Computed values

We ran r²SCAN on cubic CsRbPd₂F₆ (space group Fm3̄m, No. 225) and found that its maximum local magnetic moment is 1.24 μ_B, its magnetic polarization J is 0.00 T and its min(E_non-FM) − EFM is -399 meV per magnetic atom.
We ran r²SCAN on orthorhombic Cr₃IrO₈ (space group Cmmm, No. 65) and found that its maximum local magnetic moment is 1.90 μ_B, its magnetic polarization J is 0.50 T, its unsigned degree of spin polarisation at EF is 94 % and its min(E_non-FM) − EFM is 55 meV per magnetic atom.
We ran r²SCAN on tetragonal KCaO₆(O₂) (space group I4̄c2, No. 120) and found that its maximum local magnetic moment is 0.31 μ_B, its magnetic polarization J is 0.07 T and its min(E_non-FM) − EFM is -3 meV per magnetic atom.
We ran r²SCAN on tetragonal MnRuRhP (space group P4/nmm, No. 129) and found that its maximum local magnetic moment is 3.74 μ_B, its magnetic polarization J is 1.11 T, its unsigned degree of spin polarisation at EF is 85 % and its min(E_non-FM) − EFM is 49.1 meV per magnetic atom.
We ran PBE on orthorhombic EuPdPb (space group Pnma, No. 62) and found that its maximum local magnetic moment is 6.74 μ_B, its magnetic polarization J is 1.07 T, its unsigned degree of spin polarisation at EF is 40 % and its min(E_non-FM) − EFM is 0.0 meV per magnetic atom. Measurements on it find a saturation moment per atom of 2.133 μB (powder, in a saturating field, 3 K, vibrating sample magnetometry at 80 kOe).
We ran r2SCAN+U on LiLa2MnO6 (space group Fm-3m) (remark: the magnetic order is undecided) and found that its maximum local magnetic moment is 2.50 μ_B, its magnetic polarization J is 0.21 T, its unsigned degree of spin polarisation at EF is 99 % and its min(E_non-FM) − EFM is 1 meV per magnetic atom.
We ran r2SCAN+U on monoclinic LuFeO₂(OH)₂ (space group Cc, No. 9) and found that its maximum local magnetic moment is 3.93 μ_B, its magnetic polarization J is 0.00 T and its min(E_non-FM) − EFM is -86 meV per magnetic atom.
When orthorhombic MgCoNi (space group Cmcm, No. 63) is calculated with r²SCAN, the maximum local magnetic moment is 1.81 μ_B, the magnetic polarization J is 0.62 T, the unsigned degree of spin polarisation at EF is 40 % and the min(E_non-FM) − EFM is 17 meV per magnetic atom.
We ran r2SCAN+U on tetragonal CsScCrF₆ (space group I4̄m2, No. 119) (remark: the magnetic order is undecided) and found that its maximum local magnetic moment is 3.11 μ_B, its magnetic polarization J is 0.00 T and its min(E_non-FM) − EFM is 0.0 meV per magnetic atom.
When cubic Ni₃PtN (space group Pm3̄m, No. 221) is calculated with r²SCAN, the maximum local magnetic moment is 0.44 μ_B, the magnetic polarization J is 0.34 T, the unsigned degree of spin polarisation at EF is 49 % and the min(E_non-FM) − EFM is 7 meV per magnetic atom.
When hexagonal InVCl₃ (space group P6₃/mmc, No. 194) is calculated with r2SCAN+rVV10, the maximum local magnetic moment is 2.35 μ_B, the magnetic polarization J is 0.00 T and the min(E_non-FM) − EFM is -167 meV per magnetic atom.
We ran r2SCAN+U+rVV10 on LiMn2O4 (space group Imma) and found that its maximum local magnetic moment is 3.34 μ_B, its magnetic polarization J is 0.50 T and its min(E_non-FM) − EFM is -9 meV per magnetic atom.
When orthorhombic SrMnOF₄ (space group Imma, No. 74) is calculated with r2SCAN+U, the maximum local magnetic moment is 2.46 μ_B, the magnetic polarization J is 0.00 T and the min(E_non-FM) − EFM is -11.3 meV per magnetic atom.
When monoclinic MnNi₄H₃ (space group Cm, No. 8) is calculated with r²SCAN, the maximum local magnetic moment is 3.39 μ_B, the magnetic polarization J is 0.00 T, the unsigned degree of spin polarisation at EF is 0.0 % and the min(E_non-FM) − EFM is -6 meV per magnetic atom.
When rhombohedral HfVAl (space group R3̄m, No. 166) is calculated with r²SCAN, the maximum local magnetic moment is 1.11 μ_B, the magnetic polarization J is 0.08 T, the unsigned degree of spin polarisation at EF is 2 % and the min(E_non-FM) − EFM is -13 meV per magnetic atom.
We ran r2SCAN+rVV10 on monoclinic K₂TcBr₆ (space group P2₁/c, No. 14) and found that its maximum local magnetic moment is 2.21 μ_B, its magnetic polarization J is 0.00 T and its min(E_non-FM) − EFM is -10 meV per magnetic atom.
When orthorhombic MnPt₃O₆ (space group Cmmm, No. 65) is calculated with r2SCAN+U+rVV10, the maximum local magnetic moment is 4.28 μ_B, the magnetic polarization J is 0.00 T and the min(E_non-FM) − EFM is -14 meV per magnetic atom.
When monoclinic Co₂As₂O₇ (cobalt pyroarsenate) (space group C2/m, No. 12) is calculated with r2SCAN+U, the maximum local magnetic moment is 2.57 μ_B, the magnetic polarization J is 0.00 T and the min(E_non-FM) − EFM is -2 meV per magnetic atom.
We ran r²SCAN on CoRhIr2 (space group P4/mmm) and found that its maximum local magnetic moment is 1.91 μ_B, its magnetic polarization J is 0.45 T, its unsigned degree of spin polarisation at EF is 17 % and its min(E_non-FM) − EFM is 27.1 meV per magnetic atom.
When AgCrP2Se6 (space group C2) is calculated with PBE, the maximum local magnetic moment is 2.78 μ_B, the magnetic polarization J is 0.13 T and the min(E_non-FM) − EFM is 0.0 meV per magnetic atom.
We ran r²SCAN on hexagonal Mn₄SbAs₃ (space group P6̄m2, No. 187) and found that its maximum local magnetic moment is 3.79 μ_B, its magnetic polarization J is 1.17 T, its unsigned degree of spin polarisation at EF is 7 % and its min(E_non-FM) − EFM is 34 meV per magnetic atom.
We ran r2SCAN+rVV10 on trigonal BaNi₂F₆ (space group P3̄1m, No. 162) and found that its maximum local magnetic moment is 1.72 μ_B, its magnetic polarization J is 0.35 T and its min(E_non-FM) − EFM is 0.0 meV per magnetic atom.
We ran r²SCAN on LaFe2PN (space group Cmcm) and found that its maximum local magnetic moment is 2.53 μ_B, its magnetic polarization J is 0.00 T, its unsigned degree of spin polarisation at EF is 0.0 % and its min(E_non-FM) − EFM is -106 meV per magnetic atom.
When tetragonal Cs₃Co₄O₈ (space group P4̄, No. 81) is calculated with r2SCAN+U, the maximum local magnetic moment is 2.91 μ_B, the magnetic polarization J is 0.04 T and the min(E_non-FM) − EFM is -379.4 meV per magnetic atom.